Calculated properties

Q: What does SCAN0 give for Sc₃YAl₂N₆ in P3̄m1, #164?
A: The calculated energy gap is 2.1 eV.

Task: estimate the HSE06 result for ordered In₀.₅Ga₀.₅Bi in Pmm2, #25 (same cell size and shape as InGaSb₂).
Answer: calculated energy gap 0.0 eV

Q: What does HISS give for Li₂Ta₂SeS₃ in P3m1, #156 (uniaxially strained by -0.75% along [11̄00])?
A: The calculated energy gap is 1.2 eV.

Q: What does LDA give for Fe₅S₄ in I4/m, #87?
A: The calculated energy gap is 0.0 eV.

Q: What does HSE06 give for RbCdYBr₅Cl in P1, #1?
A: The calculated energy gap is 4.7 eV.

Task: estimate the mTASK result for HgAlGaSe₂ in C2/m, #12.
Answer: calculated energy gap 2.6 eV

Task: estimate the HSE06 result for CoPdAs in F-43m (on the lattice of RuPdAs).
Answer: calculated energy gap 0.0 eV

Q: What does PBEsol give for Cs₂Zn₂AsP in C2/m, #12?
A: The calculated energy gap is 0.4 eV.

Q: What does HLE16 give for CdZn₅Se₆ in P3m1, #156?
A: The calculated energy gap is 2.1 eV.
In experiments on CdZn5Se6 (alloy, F-43m), the band gap is 2.43 eV (295 K, free-exciton photoluminescence).

Task: estimate the LDA result for Hf₃C in Immm, #71.
Answer: calculated energy gap 0.0 eV

Q: What does HISS give for Sn₂TaSe₄Te₂ in C2/m, #12?
A: The calculated energy gap is 0.0 eV.

Task: estimate the LDA result for lithium orthotantalate in C2/m, #12 (+2% isotropic strain within the (001) plane).
Answer: calculated energy gap 2.8 eV
Experimentally, unstrained Li3TaO4 (alloy, Fm-3m) has a band gap of 4.65 eV.

Task: estimate the HISS result for vanadium ditelluride in P3̄m1, #164 (applied [11̄00]–[0001] shear of +3.6%).
Answer: calculated energy gap 0.0 eV

Task: estimate the SCAN+rVV10 result for LiTaNb2O8 in Cm.
Answer: calculated energy gap 2.9 eV

Task: estimate the HSE06 result for NaScAg2Cl6 in R3.
Answer: calculated energy gap 4.4 eV

Task: estimate the SCAN0 result for Cd₂ZnSe₂Te in P3m1, #156.
Answer: calculated energy gap 2.2 eV

Task: estimate the HISS result for RbCdIrBr6 in P312.
Answer: calculated energy gap 4.2 eV

Task: estimate the GW (G0W0 from r2SCAN) result for Pb₂MgI₆ in P3̄1m, #162.
Answer: calculated energy gap 3.8 eV

Q: What does HSE06 give for Mo₂VSi₃ in Amm2, #38?
A: The calculated energy gap is 0.0 eV.

Task: estimate the rVV10 result for MgSnS₃ in R3̄, #148.
Answer: calculated energy gap 0.9 eV

Task: estimate the HSE12s result for CoAl2 in Cmcm.
Answer: calculated energy gap 0.0 eV

Task: estimate the HSE06 result for ErLuV₂O₈ in I4̄, #82.
Answer: calculated energy gap 4.4 eV
In experiments on Lu0.5Er0.5VO4 (alloy, I41/amd), the band gap is 3.68 eV (diffuse reflectance).

Q: What does r2SCAN+rVV10 give for PbAt₂ in P6₃mc, #186 (uniaxially strained by +2.4% along [112̄0])?
A: The calculated energy gap is 1.8 eV.

Task: estimate the HSE06 result for CsPbO6I in P312 (at 10 GPa).
Answer: calculated energy gap 3.4 eV

Q: What does PBEsol give for K₅RbTe₂F₂ in I4/mmm, #139?
A: The calculated energy gap is 2.4 eV.

Task: estimate the HSE06 result for InGa₄As₂Sb₃ in Imm2, #44 (+1% isotropic strain within the (001) plane).
Answer: calculated energy gap 0.4 eV

Q: What does PBEsol give for Y₂ScRh₃Ni₆ in C2/m, #12?
A: The calculated energy gap is 0.0 eV.

Task: estimate the r2SCAN result for Mo₂PtCu in Pmm2, #25.
Answer: calculated energy gap 0.0 eV

Q: What does r2SCAN+SOC give for Hf2S in P-3m1?
A: The calculated energy gap is 0.0 eV.

Q: What does GW (G0W0 from r2SCAN) give for BaPdO3 in P63mc?
A: The calculated energy gap is 3.2 eV.

Task: estimate the SOGGA11-X result for ordered GaP₀.₇₅Sb₀.₂₅ in P4̄3m, #215.
Answer: calculated energy gap 2.7 eV

Q: What does LDA give for ZnCd2Se3 in P3m1 (-3% uniaxial strain along [0001])?
A: The calculated energy gap is 0.4 eV.
In experiments on unstrained ZnCd2Se3 (alloy, P63mc), the band gap is 1.99 eV (295 K, photoluminescence).